Crystal & Symmetry & System & Method & Result & experiment \\
\hline
triclinic FeVMoO7 & P-1 & - & r2SCAN+U & formation energy from the elements -2.00 eV/atom & - \\
orthorhombic CaTa2NbO6 & Immm & - & DFT (r2SCAN) & mean energy of the filled oxygen p states -6.51 eV & - \\
rhombohedral Cu3SbS3 & R3c & - & the learned potential PET-MAD, at its own relaxed structure and not DFT's & MLIP-optimized volume 18.99 Å3/atom; ΔEf (MLIP-only relaxation) -0.252 eV/atom; energy above hull (E_hull) from relaxation with only a machine learning interatomic potential 46 meV/atom & - \\
rhombohedral Rb3Mo2Br9 & R3m & - & r2SCAN+U+rVV10 & formation energy from the elements -1.40 eV/atom & - \\
Fe2BO4 & Pnma & - & DFT (r2SCAN) & atomic volume 9.3 Å3/atom & Fe2BO4 (P21/c): volume 9.83 Å³/atom (diffraction) \\
Lu3O3N & Cmcm & - & hybrid DFT (HSE06) & calculated bandgap 2.82 eV & - \\
rhombohedral SrYbO2 & R-3m & - & DFT (r2SCAN) & magnetic moment per atom 0.00 μB per atom & - \\
RhOF & Pmmn & (001) surface & r2SCAN+D4 & E_surf 0.23 J/m2 & - \\
rhombohedral Cs3Li5Mo4O16 & R3 & - & DFT (r2SCAN) & magnetic moment per atom 0.00 μB per atom & - \\
Cu3V2O8 & P-1 & - & DFT (r2SCAN) & highest magnetic moment on any atom 0.64 μ_B; magnetization 0.00 T; energy of the lowest non-ferromagnetic order relative to the ferromagnetic state -22 meV per magnetic atom & - \\
hexagonal BaAg5 & P6/mmm & - & DFT (r2SCAN) & K0 62 GPa & - \\
rhombohedral double perovskite Ba2BiTaO6 & - & compare: mixture & DFT (LDA) & calculated Kohn–Sham gap in the local-density approximation (LDA) 2.39 eV & Ba2BiTaO6 (R-3): band gap 3.2 eV (film, 40 nm, optical absorption) \\
triclinic K6(CO3)2(O2) & P1 & - & DFT (r2SCAN) & magnetic moment per atom 0.00 μB per atom & - \\
vacancy-ordered double perovskite Rb2SnBr6 & - & - & r2SCAN+rVV10 & atomic volume 33.0 Å3/atom & - \\
K2PoO3 & P63 & - & DFT (r2SCAN) & density 4.61 g cm⁻³; formation energy ΔEcp relative to the most competing phases 51 meV/atom; atomization energy per atom 3.51 eV/atom & - \\
PbPoS3 & Pnma & - & r2SCAN+rVV10 & atomic volume 25.9 Å3/atom & - \\
mullite-type BiMn2O5 & - & - & r2SCAN+U & atomic volume 11.7 Å3/atom & volume 11.59 Å³/atom (diffraction) \\
hexagonal AcF3 & P6_3/m & - & DFT (r2SCAN) & calculated bandgap 7.92 eV & - \\
Cs2Pt3Se4 & Fmmm & - & HSEsol & calculated minimum vertical gap between the valence and conduction bands 2.37 eV; density 7.47 g cm⁻³; formation energy ΔEcp relative to the most competing phases -37 meV/atom & - \\
cubic MgIrPtGa & F-43m & - & DFT (PBE) & calculated bandgap 0.00 eV & - \\
Tl3VF6 & R-3m & - & r2SCAN+U & formation energy from the elements -2.47 eV/atom & - \\
orthorhombic LiFe2SbO6 & Pmn2_1 & - & r2SCAN+U & magnetic moment per atom 0.00 μB per atom & - \\
TiNbSe4 & R3m & - & r2SCAN+rVV10 & formation energy from the elements -1.15 eV/atom & - \\
Fe2O3 & I212121 & - & r2SCAN+U & atomic volume 11.0 Å3/atom & Fe2O3 (R-3c): volume 10.04 Å³/atom (diffraction) \\
Ta2CuBe3 & R-3m & - & DFT (r2SCAN) & density 10.50 g cm⁻³; formation energy ΔEcp relative to the most competing phases 63 meV/atom; atomization energy per atom 5.36 eV/atom; D(EF) 0.74 per eV per atom & - \\
CaCoRu2B2 & Cmmm & - & DFT (PBE) & atomic volume 12.5 Å3/atom & - \\
tetragonal Sr2HgP2 & I4/mmm & - & r2SCAN+rVV10 & formation energy from the elements -0.97 eV/atom & - \\
monoclinic FeNBr2 & C2 & - & r2SCAN+U+rVV10 & magnetic moment per atom 0.00 μB per atom & - \\
rhombohedral KCu3As2 & R-3m & - & HSE06+D3 & formation energy from the elements -0.10 eV/atom & - \\
SrLaAsTe & P4/mmm & - & DFT (PBE) & magnetic moment per atom 0.00 μB per atom & - \\
NaMnCrO4 & P4122 & - & r2SCAN+U & highest magnetic moment on any atom 2.77 μ_B; magnetization 0.92 T; energy of the lowest non-ferromagnetic order relative to the ferromagnetic state 9 meV per magnetic atom & - \\
monoclinic Ba2CoSi2O7 & - & - & r2SCAN+U & highest magnetic moment on any atom 2.52 μ_B; magnetization 0.00 T; energy of the lowest non-ferromagnetic order relative to the ferromagnetic state -3 meV per magnetic atom & - \\